DFT results

compound & symmetry & system & observed & theory & remark & result \\
\hline
tetragonal yttrium oxide chloride & P4/nmm, tetragonal & neutral O vacancy defect (VO), 24-atom cell, μi = μi(pure element) & - & MACE-MPA-0 (machine-learned potential) & - & energy of formation 6.86 eV \\
triclinic SnCSi22 & P1, triclinic & - & - & DFT (LDA) & doubtful: it relaxed to a cell whose proportions differ from the given one's by over 8% & electron effective mass m* 0.28 m_e \\
Fe2CoO3 & - & (001)-cut slab, slab thickness of about 13 Å & - & DFT-PBEsol & - & E_vac − EF 4.04 eV \\
trigonal In5GaN6 & P3m1, trigonal & neutral H in an interstitial position (H_{i}), 36-atom cell, μi = μi(pure element) & - & DFT-PBE & - & energy of formation 0.29 eV \\
monoclinic SnGe2W3O15 & Cm, monoclinic & - & - & SevenNet-l3i5 (machine-learned potential) & doubtful: the cell and its end members may not have kept one structure & mixing enthalpy with respect to Cm SnWO5 and Cm GeWO5 0.390 meV atom⁻¹ \\
B20 PtAl & P213, cubic & Zn substitutional on Al (ZnAl), 1 out of 16 & - & DFT-PBE & doubtful & density of states within about 0.4 eV of the Fermi energy 0.244 states/eV per atom \\
tetragonal zinc(II) oxide (ZnO) & P42/mnm, tetragonal & - & ZnO (wurtzite, P63mc): band gap = 3.44 eV (single crystal, 10 K, photoluminescence) & PBE0@PBE & - & theoretical electronic band gap 3.41 eV \\
(110) alpha-wolfram surface & - & 13.4 Å thick layer & - & DFT-PBEsol & - & average distance from each atom to its closest neighbor 2.686 Å; film thickness (nucleus to nucleus) 11.00 Å; shortest interatomic distance d_min 2.664 Å \\
Hf3ZrSeS7 & - & 2D sheet & - & DFT-r2SCAN & - & hole conductivity effective mass (directional harmonic mean) 0.263 m_e; enthalpy of mixing from the two-dimensional end members Hf3ZrS8 and Hf3ZrSe8 of the same structure type 1.293 meV atom⁻¹ \\
(11-20) trigonal Ag2PdSn surface & P3m1, trigonal & 4.6 Å thick layer & - & DFT-r2SCAN & - & E_vac − EF 4.44 eV \\
rhombohedral Sc2GaAlO6 & R3, rhombohedral & Si substitutional on Ga (SiGa), 1 out of 4 & - & r2SCAN+D3(BJ)-ATM & - & M_tot per cell 0.985 Bohr magnetons; largest on-site spin moment 0.078 Bohr magnetons \\
(110) B1 table salt surface & - & 14.1 Å thick layer & NaCl (Fm-3m): electron affinity = 0.5 eV & PBE+rVV10L & - & CBM depth below vacuum 2.05 eV \\
rhombohedral MgCdZn3Se5 & R3m, rhombohedral & N substitutional on Se (NSe) (site 4 of 5), 6.67% N substitution & - & DFT-PBE & - & cell parameter a 4.084 Å; unit-cell edge length c 50.65 Å; mean dopant–neighbour distance over the 4 closest atoms 2.003 Å; change in cell volume per atom -4.293 % \\
rock-salt scandium monosulphide & Fm-3m, cubic & neutral Sc vacancy defect (VSc), 32-atom cell, S-rich growth conditions & - & DFT-PBE & - & energy of formation -2.88 eV \\
cubic metallic lithium (Li) & Im-3m, cubic & neutral vacancy (VLi), 54-atom cell, μi = μi(pure element) & Li (bcc, Im-3m): vacancy formation energy = 0.48 eV & SevenNet-l3i5 (machine-learned potential) & - & energy of formation 0.37 eV \\
HfSnS4 & C2/m & sheet, 2 layers & - & DFT-PBE & - & CBM depth below vacuum 6.31 eV \\
Ni2GeSi & - & (100)-cut slab, thickness ~9 Å, V replacing the outermost Ge atoms & - & DFT-PBE & - & density of states within about 0.2 eV of the Fermi energy 0.647 states/eV per atom; spin polarization around the Fermi energy 42.64 %; largest on-site spin moment 2.214 Bohr magnetons \\
LuRu2Si2 & I4/mmm & In substituting for Si, 1 in 10 & - & DFT-PBE & - & cell parameter a 4.195 Å; unit-cell edge length c 9.578 Å; mean dopant–neighbour distance over the 5 closest atoms 2.605 Å; change in cell volume per atom 2.904 % \\
GaAl4As5 & R3m & Ge substituting for As (site 2 of 5), 1 in 15 & - & DFT (LDA) & doubtful: it includes the strain energy of another functional's geometry & substitution energy E_sub 1.87 eV \\
zirconium trialuminide (ZrAl3) & - & (100)-cut slab, thickness ~8 Å, Ir replacing the outermost Al atoms & - & r2SCAN+rVV10 & - & E_vac − EF 4.21 eV \\
rhombohedral TiHfCN & R3m, rhombohedral & neutral N antisite on the C site (NC), simulation box of 28 atoms & - & rev-vdW-DF2 & - & density of states within about 0.4 eV of the Fermi energy 0.312 states/eV per atom \\
tetragonal TaNbP2O10 & P4mm, tetragonal & - & - & DFT-r2SCAN & - & polycrystalline transverse sound velocity 3.735 km s⁻¹; Debye temperature (elastic) 540.7 K \\
(110) cubic Co2FeSi surface & Fm-3m, cubic & 5.9 Å thick layer & - & DFT-r2SCAN & - & theoretical electronic band gap 0.00 eV \\
monoclinic InGaO3 & C2/m, monoclinic & - & - & DFT (LDA) & doubtful: it includes the strain energy of another functional's geometry & heat of formation -2.04 eV atom⁻¹ \\
(11-20) trigonal In3AlP4 surface & P3m1, trigonal & 8.1 Å thick layer & - & HSE06@PBE & - & VBM depth below vacuum 5.89 eV \\
Pb6S3SeTe2 & C2/m & (100) surface, 6.6 Å film & - & DFT-PBE & - & CBM depth below vacuum 4.36 eV \\
monoclinic SnGe2N4 & P21/m, monoclinic & - & - & HSEsol & - & theoretical electronic band gap 2.54 eV \\
(11-20) rhombohedral CdMnSeTe surface & R3m, rhombohedral & 4.4 Å thick layer & - & DFT-PBE & not the ground state & largest on-site spin moment 4.790 Bohr magnetons \\
carobbiite (potassium fluoride) & - & (001) slab, 13.6 Å thick layer & - & PBE+D3(BJ) & doubtful: it includes the strain energy of another functional's geometry & surface energy γ 0.33 J m-2 \\
hexagonal TiMoSe4 & P-6m2, hexagonal & As substitutional on Se (AsSe) (next to 3 Mo), 1 out of 16 & - & GFN1-xTB (tight binding) & - & density of states within about 0.4 eV of the Fermi energy 0.806 states/eV per atom \\
SnSeO4 & - & 2D sheet & - & SCAN & - & CBM depth below vacuum 4.42 eV \\
(110) cubic NiMg surface & Pm-3m, cubic & 8.5 Å thick layer & - & EAM (force field) & - & surface energy γ 0.41 J m-2 \\